Within PBEsol, rhombohedral IrLa$_{6}$O$_{12}$ in R$\bar{3}$ (uniaxial strain ∥ [0001]: +2.4%) is found to have an atomic volume of 15.8 Å³/atom. Within HSE06, hexagonal barium monoaluminate in P6$_{3}$22 (uniaxial strain ∥ [0001]: -1.5%) is found to have an atomic volume of 14.8 Å³/atom. When unstrained BaAl2O4 (P6322) is measured, the volume is 14.88 Å³/atom (diffraction). Within LDA, trigonal ordered In$_{0.75}$Al$_{0.25}$As in P3m1 ((0001) biaxial strain, ε = -0.75%) is found to have an atomic volume of 25.9 Å³/atom. K3GeSe3 in C2/m (-1.2% biaxial strain in the (010) plane) was studied in PET-MAD-S 1.6+D3(BJ) (machine-learned potential), where its atomic volume equals 30.2 Å³/atom. Within HSE06, rhombohedral CaCuF$_{6}$ in R$\bar{3}$ is found to have an atomic volume of 14.0 Å³/atom. monoclinic Cu$_{2}$GaSr in C2/m was studied in HISS, where its atomic volume equals 21.3 Å³/atom. As measured, Cu2GaSr (R-3m) has a volume of 20.96 Å³/atom (diffraction). Within r2SCAN-L, tetragonal Cs$_{4}$F$_{5}$In in I4 is found to have an atomic volume of 25.4 Å³/atom. Within PET-OMat-S (machine-learned potential), monoclinic BrCl$_{3}$CsInRb$_{2}$ in Pm is found to have an atomic volume of 39.8 Å³/atom.